DFT results

Compound; Space group; Case; experiment; Method; Remark; Result
monoclinic Sn7Ge5Pb2; Cm; -; -; r2SCAN meta-GGA; -; "ρ 6.069 g/cm³; average nearest-neighbor distance 2.658 Å; a 14.83 Å; b lattice parameter 4.446 Å; c-axis length 13.43 Å; interaxial angle β in the conventional cell 96.18 °"
FeAlGe; P42/mmc; -; -; r2SCAN meta-GGA; -; "ρ 5.970 g/cm³; average nearest-neighbor distance 2.414 Å; a 4.018 Å; c-axis length 5.358 Å; shortest Fe nearest-neighbor distance 2.414 Å"
Nb3ZrBi2P2; P3m1; -; -; r2SCAN meta-GGA; -; "ρ 8.717 g/cm³; average nearest-neighbor distance 2.611 Å; a 3.769 Å; c-axis length 13.16 Å; ⟨d⟩ from the Nb site to its 3 NNs 2.471 Å"
Ca3Mn2FeO9; P3m1; -; -; DFT (PBEsol); -; "ρ 4.574 g/cm³; average nearest-neighbor distance 2.013 Å; a 5.282 Å; c-axis length 6.461 Å; ⟨d⟩ from the Ca site to its 12 NNs 2.640 Å"
tetragonal Sn3PdNi12; P4/mmm; -; -; DFT (PBEsol); -; "ρ 9.928 g/cm³; average nearest-neighbor distance 2.568 Å; a 3.666 Å; c-axis length 14.52 Å; ⟨d⟩ from the Pd site to its 12 NNs 2.550 Å"
monoclinic CdSnZn2O4; P2/m; -; -; r2SCAN meta-GGA; -; "ρ 7.278 g/cm³; average nearest-neighbor distance 2.191 Å; a 5.526 Å; b lattice parameter 3.236 Å; c-axis length 5.728 Å; interaxial angle β in the conventional cell 108.5 °"
MgY2Se4; Aem2; -; -; DFT (PBEsol); -; "ρ 3.897 g/cm³; average nearest-neighbor distance 2.633 Å; a 8.291 Å; b lattice parameter 8.471 Å; c-axis length 12.57 Å"
tetragonal Pt2Ni9Ge; I4/mmm; I4/mmm ordering, 67% unlike pairs; -; r2SCAN meta-GGA; -; "ρ 11.75 g/cm³; average nearest-neighbor distance 2.532 Å; a 5.098 Å; c-axis length 21.56 Å"
SrCuO2; Cmcm; -; density = 5.32 g/cm³ (single crystal, X-ray density), a = 3.57, b = 16.32, c = 3.91 Å (300 K, on the paper's own axes); r2SCAN meta-GGA; -; "ρ 5.640 g/cm³; average nearest-neighbor distance 2.102 Å; a 3.392 Å; b lattice parameter 11.30 Å; c-axis length 5.629 Å; ⟨d⟩ from the Cu site to its 4 NNs 1.945 Å"
GdCo2Ge2; I4/mmm; -; a = 3.996, c = 10.096 Å (CeAl2Ga2 type); DFT (PBEsol); not the ground state; "ρ 9.053 g/cm³; average nearest-neighbor distance 2.458 Å; a 3.917 Å; c-axis length 10.05 Å; ⟨d⟩ from the Gd site to its 16 NNs 3.121 Å"
monoclinic SrMnNiGa2; C2; -; -; DFT (PBEsol); -; "ρ 6.142 g/cm³; average nearest-neighbor distance 2.551 Å; a 5.667 Å; b lattice parameter 17.29 Å; c-axis length 6.301 Å; interaxial angle β in the conventional cell 116.5 °"
trigonal Sn3S2Te4; P3m1; -; -; r²SCAN+D3(BJ); -; "ρ 5.884 g/cm³; average nearest-neighbor distance 2.808 Å; a 3.963 Å; c-axis length 19.31 Å; mean first-shell distance at the Sn site 2.800 Å"
MnCo2Pd9; P4/mmm; -; -; DFT (PBEsol); -; "ρ 11.23 g/cm³; average nearest-neighbor distance 2.688 Å; a 3.815 Å; c-axis length 11.48 Å; ⟨d⟩ from the Pd site to its 12 NNs 2.701 Å"
monoclinic Cu3BiSe4; C2/m; -; -; DFT (PBEsol); -; "ρ 7.519 g/cm³; average nearest-neighbor distance 2.496 Å; a 10.33 Å; b lattice parameter 7.604 Å; c-axis length 4.030 Å; interaxial angle β in the conventional cell 93.54 °"
tetragonal PdAu6Al; I4/mmm; -; -; r2SCAN meta-GGA; -; "ρ 16.29 g/cm³; average nearest-neighbor distance 2.813 Å; a 4.016 Å; c-axis length 16.63 Å; ⟨d⟩ from the Al site to its 12 NNs 2.815 Å"
triclinic AgCu2O4; P-1; P-1 ordering, 50% unlike pairs; -; DFT (PBEsol); -; "ρ 5.813 g/cm³; average nearest-neighbor distance 1.867 Å; a 5.699 Å; b lattice parameter 6.043 Å; c-axis length 6.118 Å"
KMgCl3; Pm-3m; -; KMgCl3 (phase not stated): density = 2.2 g/cm³; r2SCAN meta-GGA; -; "ρ 2.300 g/cm³; average nearest-neighbor distance 2.689 Å; a 4.967 Å; ⟨d⟩ from the Mg site to its 6 NNs 2.484 Å"
NbWMoS6; Cm; -; -; r²SCAN+rVV10; -; "ρ 5.659 g/cm³; average nearest-neighbor distance 2.410 Å; a 12.30 Å; b lattice parameter 3.240 Å; c-axis length 9.639 Å; interaxial angle β in the conventional cell 120.3 °"
tetragonal Co4CdIn3; P4/mmm; -; -; r2SCAN meta-GGA; -; "ρ 9.827 g/cm³; average nearest-neighbor distance 2.650 Å; a 3.083 Å; c-axis length 12.32 Å; ⟨d⟩ from the Cd site to its 8 NNs 2.700 Å"
LiRhS2; R-3m; -; -; DFT (PBEsol); -; "ρ 4.678 g/cm³; average nearest-neighbor distance 2.434 Å; a 3.549 Å; c-axis length 16.98 Å; ⟨d⟩ from the Li site to its 6 NNs 2.624 Å"
monoclinic Li2AlGaTe4; Pc; -; -; HSE06 hybrid DFT; -; "ρ 4.306 g/cm³; average nearest-neighbor distance 2.657 Å; a 7.434 Å; b lattice parameter 8.999 Å; c-axis length 7.431 Å; interaxial angle β in the conventional cell 105.5 °"
cubic UFe4Al; F-43m; -; -; DFT (PBEsol); doubtful; "ρ 10.32 g/cm³; average nearest-neighbor distance 2.522 Å; a 6.799 Å; ⟨d⟩ from the Fe site to its 6 NNs 2.404 Å"
Lu2TaNbN4O2; Pm; -; -; HSE06 hybrid DFT; -; "ρ 9.305 g/cm³; average nearest-neighbor distance 2.012 Å; a 5.752 Å; b lattice parameter 3.588 Å; c-axis length 6.156 Å; interaxial angle β in the conventional cell 90.96 °"
trigonal VHf2Se6; P-31m; -; -; r²SCAN+rVV10; -; "ρ 6.871 g/cm³; average nearest-neighbor distance 2.582 Å; a 6.336 Å; c-axis length 6.129 Å; ⟨d⟩ from the Hf site to its 6 NNs 2.648 Å"
triclinic WSn2S4Se2; P-1; ordered variant in P-1; -; r²SCAN+rVV10; -; "ρ 5.633 g/cm³; average nearest-neighbor distance 2.482 Å; a 6.927 Å; b lattice parameter 7.422 Å; c-axis length 9.395 Å"
C; P43212; -; C (fcc): density = 3.515 g/cm³; r2SCAN meta-GGA; -; "ρ 3.547 g/cm³; average nearest-neighbor distance 1.571 Å; a 3.799 Å; c-axis length 4.676 Å; ⟨d⟩ from the C site to its 4 NNs 1.584 Å"
Ag2ZnCl4; Fmm2; -; -; DFT (PBEsol); -; "ρ 3.811 g/cm³; average nearest-neighbor distance 2.345 Å"
ScNiO3; Pnma; -; -; r2SCAN meta-GGA; doubtful: the cells may be in different spin or electronic states, so their differences needn't come from the stated change; "ρ 5.276 g/cm³; average nearest-neighbor distance 1.947 Å; a 5.346 Å; b lattice parameter 7.224 Å; c-axis length 4.943 Å; ⟨d⟩ from the Sc site to its 8 NNs 2.274 Å"
tetragonal Nb2Ir2In; P4/mbm; -; -; r2SCAN meta-GGA; -; "ρ 13.00 g/cm³; average nearest-neighbor distance 2.747 Å; a 7.709 Å; c-axis length 2.944 Å; ⟨d⟩ from the Ir site to its 11 NNs 2.816 Å"
rhombohedral KBa2O6I; R-3; uniaxially strained by +0.8% along [11-20]; -; HSE06 hybrid DFT; -; "ρ 5.446 g/cm³; average nearest-neighbor distance 2.106 Å"
tetragonal iron digermanide; P4/mmm; ↑↓↑↓ spin stacking of (100) planes; FeGe2 (tetragonal, I4/mcm): density = 7.7 g/cm³; DFT (PBEsol); -; "ρ 7.895 g/cm³; average nearest-neighbor distance 2.457 Å"
tetragonal TiNi4Cd3; I4/mmm; -; -; r2SCAN meta-GGA; -; "ρ 8.987 g/cm³; average nearest-neighbor distance 2.632 Å; a 4.085 Å; c-axis length 13.73 Å; mean first-shell distance at the Cd site 2.818 Å"